Computed values

Within PBE, Nb2TaN3 (space group #8) is found to have a mean atomic volume of 10.9 Å3/atom.
Within LDA, Ti2TaZrSi4 (space group #47) is found to have a mean atomic volume of 15.1 Å3/atom.
Within PBE, NiCo3Si8 (space group #166) (-3% uniaxial strain along [1-100]) is found to have a mean atomic volume of 12.8 Å3/atom.
ordered Ba0.5Sr0.5HfO3 (space group #123) (at 2.5 GPa) was studied in PET-OMat-S (machine-learned potential), where its mean atomic volume equals 14.3 Å3/atom.
Within LDA, CSi11 (space group R3) is found to have a mean atomic volume of 17.6 Å3/atom.
Within PBE+D3, ordered Mg0.5Zn0.5O (space group #156) (+1% biaxial strain in the (10-10) plane) is found to have a mean atomic volume of 12.3 Å3/atom.
rutile SnO2 (space group P42/mnm) was studied in LAK, where its mean atomic volume equals 12.2 Å3/atom. Measurements on it find a volume of 11.91 Å³/atom (diffraction).
rutile NbO2 (space group P42/mnm) was studied in PBE, where its mean atomic volume equals 12.0 Å3/atom. In the lab, NbO2 (I41/a) shows a volume of 11.72 Å³/atom (diffraction).
NiCoNbY (space group #38) (at 6 GPa) was studied in PET-MAD-S 1.6 (machine-learned potential), where its mean atomic volume equals 15.9 Å3/atom.
NiFe5 (space group #12) (-1.2% uniaxial strain along [010]) was studied in PBEsol, where its mean atomic volume equals 11.1 Å3/atom.
Ti3NbC4 (space group #47) (+1.2% biaxial strain in the (001) plane) was studied in GFN1-xTB (tight binding), where its mean atomic volume equals 9.5 Å3/atom.
rhombohedral Sb (space group #166) was studied in r2SCAN+D4, where its mean atomic volume equals 30.8 Å3/atom. Experimentally, it has a volume of 30.20 Å³/atom (diffraction).